Experimentally, NiFe (alloy, Fm-3m) has a saturation moment per atom of 1.64 μB (magnetic induction). L10 NiFe in P4/mmm was studied in RPBE, where its net spin moment equals 1.64 μB/atom. YNiCo in Imma, no. 74 was studied in r2SCAN, where its net spin moment equals 0.34 μB/atom. As measured, GdN (Fm-3m) has a saturation moment per atom of 3.5 μB. Within PW91, GdN in Fm-3m is found to have a net spin moment of 3.50 μB/atom. Measurements on Co0.75Mn0.25 (alloy, Fm-3m) find a saturation moment per atom of 0.5 μB (magnetisation). MnCo3 in Pmm2, no. 25 was studied in PBE (remark: doubtful), where its net spin moment equals 0.43 μB/atom. A freestanding sheet of MnBi2Te4 (parallel-stacked bilayer, Te on top of Bi) was studied in r2SCAN+rVV10, where its net spin moment equals 0.71 μB/atom. CoPtNi in P3m1 was studied in WC, where its net spin moment equals 0.89 μB/atom. A sheet of FeBr2 (two layers, parallel, Br over Br) was studied in LDA, where its net spin moment equals 1.33 μB/atom. Within PBE, ordered CuAl0.5In0.5O2 in P3m1, no. 156 (periodic 2/2 multilayer) is found to have a net spin moment of 0.03 μB/atom.